DFT results

r2SCAN+rVV10 run on CaSn4Te5 in I4/m finished: volume = 32.0 Å³ per atom
r2SCAN+rVV10 run on In4S5 in C2/m finished: volume = 22.3 Å³ per atom
r2SCAN+U run on magnesium molybdate in Pna21 finished: volume = 16.1 Å³ per atom [experimental value: MgMoO4 (C2/m): volume 13.23 Å³/atom (293 K, diffraction)]
r²SCAN run on Ni5Cu2Be5Zn2 in P4mm finished: volume = 9.7 Å³ per atom
r²SCAN run on FeCoNiSi2P4 in P-1 finished: volume = 13.0 Å³ per atom
r²SCAN run on Pt2OS in P-4m2 finished: volume = 15.5 Å³ per atom
r²SCAN run on Cu8Al2Si in C2/m finished: volume = 12.0 Å³ per atom
PBE0 run on SrAcGaTiO6 in P4/nmm finished: volume = 12.0 Å³ per atom
r2SCAN+U run on vanadium(II) oxide in P63/mmc finished: volume = 10.0 Å³ per atom [experimental value: VO (Fm-3m): volume 8.74 Å³/atom (diffraction)]
r²SCAN run on CoWN2 in P63/mmc finished: volume = 9.7 Å³ per atom
rev-vdW-DF2 run on Sn4Ge4SeS7 in Pm finished: volume = 23.1 Å³ per atom
r2SCAN+U run on Be4Al7CrO16 in Pm finished: volume = 8.2 Å³ per atom